{"compound": "LiTaO3", "space_group": "Pm-3m", "method": "PET-OMat-S (machine-learned potential)", "G_VRH [GPa]": 102.6, "aggregate Young's modulus Y (VRH) [GPa]": 262.3, "elastic constant C11 [GPa]": 447.1, "elastic constant C12 [GPa]": 72.38, "elastic constant C44 [GPa]": 66.95, "isotropic Poisson ratio (VRH)": 0.278, "measured": "LiTaO3 (R3c): Young's modulus = 200 GPa (approximate value); LiTaO3 (trigonal, R3c): shear modulus = 92.02 GPa (298 K, Hill average of single-crystal elastic constants), Poisson's ratio = 0.207 (298 K, Hill average of measured adiabatic single-crystal elastic constants)"}
{"compound": "K2Ga3", "space_group": "I4/mmm", "method": "GGA-PBEsol", "remark": "doubtful: the gap is so narrow that the bands may be inverted", "conduction-band effective mass [m₀]": 0.24}
{"compound": "Ta4Ni", "space_group": "I4/m", "method": "r²SCAN", "V/N [Å³ per atom]": 16.7}
{"compound": "neptunyl fluoride (NpO2F2)", "space_group": "R-3m", "system": "uniaxial [11-20] strain of +3%", "method": "HSE06+D3(BJ)", "calculated energy band gap [eV]": 3.44}
{"compound": "Fe5Ir", "space_group": "Amm2", "method": "r²SCAN", "remark": "doubtful", "highest spin moment of any atom [Bohr magnetons]": 2.797}
{"compound": "TiTa2NiSi4", "space_group": "Pmm2", "method": "r²SCAN", "remark": "doubtful: it relaxed to a cell whose proportions differ from the given one's by over 8%", "E_f [eV per atom]": -0.30}
{"compound": "BaSr3SeTe3", "space_group": "Amm2", "system": "under biaxial strain of -1% in the (010) plane", "method": "GGA-PBEsol", "harmonic average of the effective mass of holes over crystal directions [m₀]": 0.372, "strain energy per atom [meV per atom]": 2.299, "mean biaxial stress (tension positive) [GPa]": -1.032}
{"compound": "Ga4NP2Sb", "space_group": "Pm", "method": "r²SCAN", "E_f [eV per atom]": -0.18}
{"compound": "titanium carbide (TiC)", "space_group": "P-6m2", "system": "lattice parameters set to WC values", "method": "PBEsol+SOC", "electronic density of states near the Fermi level (within about 0.2 eV) [states/eV per atom]": 0.223}
{"compound": "Zn3STe2", "space_group": "C222", "method": "GGA-PBEsol", "remark": "without LO-TO splitting", "ω_max(Γ) [cm^-1]": 258}
{"compound": "SnGe4C", "space_group": "Cm", "method": "PET-OMAD-S (machine-learned potential)", "compression modulus [GPa]": 78}
{"compound": "Mg2NiAl", "space_group": "P63/mmc", "method": "PBEsol+DMFT", "maximum long-time d-shell magnetic moment in the paramagnetic phase [Bohr magnetons]": 0.026, "highest instantaneous on-site magnetic moment of the d electrons [Bohr magnetons]": 0.901, "quasiparticle mass renormalisation": 1.068}
{"compound": "Fe3Co", "space_group": "Immm", "system": "under biaxial strain of +4.5% in the (010) plane", "method": "r²SCAN", "remark": "doubtful", "strain energy per atom [meV per atom]": 43.18}
{"compound": "CO2", "space_group": "Pbcn", "system": "-2.25% biaxial strain in the (100) plane, other dimensions held", "method": "r²SCAN0", "calculated lowest direct bandgap [eV]": 9.504}
{"compound": "fluorite-type platinum dialuminide", "system": "+2% strain along the [111] axis, no transverse cell relaxation", "method": "LDA", "electronic density of states near the Fermi level (within about 0.2 eV) [states/eV per atom]": 0.395, "average Fermi velocity [10⁵ m/s]": 9.913, "strain energy per atom [meV per atom]": 4.564, "tension-positive uniaxial stress [GPa]": 4.062}
{"compound": "Nb2RuCo3", "space_group": "R-3m", "method": "RPA@PBEsol", "remark": "doubtful: it includes the strain energy of another functional's geometry", "E_f [eV per atom]": -0.11}
{"compound": "BiGaSeO6", "space_group": "P312", "method": "GGA-PBEsol", "V/N [Å³ per atom]": 12.1}
{"compound": "Sr2Mg2SiGe", "space_group": "P21/m", "method": "PET-OMAD-S (machine-learned potential)", "ΔE vs. P4mm order [meV per atom]": -0.377}
{"compound": "RuGa", "space_group": "Immm", "method": "r²SCAN", "V/N [Å³ per atom]": 14.2, "measured": "RuGa (Pm-3m): volume = 13.64 Å³/atom (diffraction)"}
{"compound": "Mg6InAl", "space_group": "P4/mmm", "method": "PET-OMAD-S (machine-learned potential)", "V/N [Å³ per atom]": 21.2}
{"compound": "SrCa2Te3", "space_group": "C2/m", "system": "Immm configuration", "method": "MACE-MPA-0 (machine-learned potential)", "V/N [Å³ per atom]": 34.5}
{"compound": "L12 VCo3", "system": "under biaxial strain of +1% in the (111) plane", "method": "PET-MAD-S 1.6 (machine-learned potential)", "V/N [Å³ per atom]": 10.7, "measured": "unstrained VCo3 (P6/mmm): volume = 11.21 Å³/atom (diffraction)"}
{"compound": "La3Pt3InGaSn", "space_group": "Pm", "system": "under biaxial strain of -1.5% in the (100) plane", "method": "HSE", "V/N [Å³ per atom]": 22.7}
{"compound": "BF2", "space_group": "P21/c", "method": "rev-vdW-DF2", "absorption edge at α = 10 μm⁻¹ [eV]": 5.133, "reflectance R at λ = 589 nm [%]": 3.236, "index of refraction at 589 nm": 1.439, "extinction coefficient κ (λ = 589 nm)": 0.000, "index of refraction at 193 nm": 1.464, "extinction coefficient κ (λ = 193 nm)": 0.000}
{"compound": "PSeF3", "space_group": "Pmn21", "system": "at p = 8 GPa", "method": "HSE06+D3", "calculated lowest direct bandgap [eV]": 4.927, "harmonic average of the effective mass of holes over crystal directions [m₀]": 0.994}
{"compound": "CuSi", "space_group": "Immm", "method": "HSE", "calculated energy band gap [eV]": 0.00}
{"compound": "RuAu2O2F4", "space_group": "C2/m", "method": "r²SCAN", "remark": "doubtful: it relaxed to a cell whose proportions differ from the given one's by over 8%", "E_f [eV per atom]": -1.00}
{"compound": "Co2CrGaO6", "space_group": "R3", "system": "(0001) in-plane biaxial strain of +1.6%, no out-of-plane cell relaxation", "method": "HSE03", "net magnetization [Bohr magnetons per atom]": 0.30}
{"compound": "CuBiO2", "space_group": "P63/mmc", "method": "MACE-MPA-0 (machine-learned potential)", "E_f [eV per atom]": -1.00}
{"compound": "BiSb3P4Se4", "space_group": "P1", "method": "MACE-MPA-0+D3(BJ) (machine-learned potential)", "G_VRH [GPa]": 12.26, "aggregate Young's modulus Y (VRH) [GPa]": 30.90, "isotropic Poisson ratio (VRH)": 0.260}
{"compound": "Fe2NiB", "space_group": "Pnma", "system": "[001]–[100] shear strain: +4.5%", "method": "LDA", "net magnetization [Bohr magnetons per atom]": 1.05}
{"compound": "CoNi2Cu5", "space_group": "C2/m", "method": "MACE-MPA-0 (machine-learned potential)", "remark": "without LO-TO splitting", "ω_max(Γ) [cm^-1]": 249}